Simulation summary

formula & symmetry & system & observed & functional & remark & result \\
\hline
BRbSe3(001) & P21/c & 5.9 Å thick & - & r2SCAN meta-GGA & - & ionization potential 4.85 eV \\
OsPt4(10-11) & R-3m & 7.1 Å thick & - & r2SCAN meta-GGA & doubtful: it includes the strain energy of another functional's geometry & surface energy σ 2.12 J m⁻² \\
AsGa6P3Sb2(100) & C2 & 12.3 Å thick & - & r2SCAN meta-GGA & - & conduction band minimum below the vacuum level 4.00 eV \\
M-carbon (C) & C2/m & - & C (Fd-3m): volume 5.67 Å³/atom (323 K, diffraction) & GFN1-xTB (tight binding) & - & V/N 5.8 A^3/atom \\
GeSiW & I4mm & - & - & DFT (PBE) & doubtful: it includes the strain energy of another functional's geometry & formation energy per atom -0.09 eV per atom \\
CaClH(11-20) & P63/mmc & 5.8 Å thick & - & HSE06@PBE & - & computed lowest direct band-gap energy E_dir 4.195 eV \\
Fe3Cu3Al2 & R-3m & - & - & EAM (force field) & - & single-crystal elastic constant C44 43.11 GPa \\
cubic Cl2Sr & - & neutral hydrogen in an interstitial position, supercell size: 24 atoms & - & r2SCAN meta-GGA & - & maximum atomic displacement in the host lattice 0.010 angstrom \\
CoNiSi4(110) & I41/amd & 3.8 Å thick & - & MACE-MPA-0 (machine-learned potential) & - & surface energy σ 1.47 J m⁻² \\
I2Li4O & I4/mmm & two-dimensional crystal, 1L & - & MACE-MPA-0+D3(BJ) (machine-learned potential) & - & cleaving energy 0.50 J m⁻² \\
Zr3TiO8 & I-42m & - & - & r2SCAN+rVV10 & - & V/N 11.0 A^3/atom \\
BCa3N3(110) & P4/mmm & 12.5 Å thick & - & DFT (PBE) & - & computed lowest direct band-gap energy E_dir 0.886 eV \\